ScAgSn2 (P4/mmm) by r²SCAN+rVV10 (remark: doubtful) → mean magnitude of the group velocity on the Fermi surface 6.117 10⁵ m/s
MgLi2Br4 (Cmmm, No. 65), shear strain of +0.75% between the [100] and [001] directions by PBE0 → calculated direct band gap 6.536 eV, strain energy 0.038 meV atom⁻¹, shear stress τ 0.067 GPa
Sr3VPO8 (R3m) by PBEsol (remark: doubtful) → effective mass of electrons 5.43 m₀
AuLaS2 (C2/m, No. 12) by GW (G0W0 from r²SCAN) → calculated direct band gap 2.823 eV
CsCl (P63/mmc) by r²SCAN → average volume per atom 42.8 Å³/atom [experiment: CsCl (Pm-3m): volume = 35.04 Å³/atom (diffraction)]
AlCuRuPt (P4_2/mmc, No. 131) by HSE06 (remark: doubtful) → formation energy -0.53 eV atom⁻¹
Ba2CaZn3O3S3 (R3), -3% biaxial strain in the (0001) plane by HSE06 → calculated direct band gap 3.914 eV
NaKCs2OI2 (Immm, No. 71), ε_biax = +2.4% in the (001) plane, all other strains zero by PBEsol → calculated band-gap energy 1.52 eV